With OFR2, we obtain for Sc₂Co₂Al [Immm] a volume of 15.5 Å³/atom.

Calculations on SrSnO₃ [Imma] (+2.4% uniaxial strain along [010]) with r2SCAN (remark: doubtful) yield a hole mass (harmonic mean over directions) of 1.690 m_e.

With TM, we obtain for Ca2Ir3As4 [P4mm] (+1.5% uniaxial strain along [001]) an energy relative to the unstrained cell of 1.420 meV/atom and a uniaxial stress, positive in tension of 1.568 GPa.

Measurements on Pt (Fm-3m) find a volume of 15.08 Å³/atom (diffraction). Calculations on Pt [R3̄m] with WC yield a volume of 15.2 Å³/atom.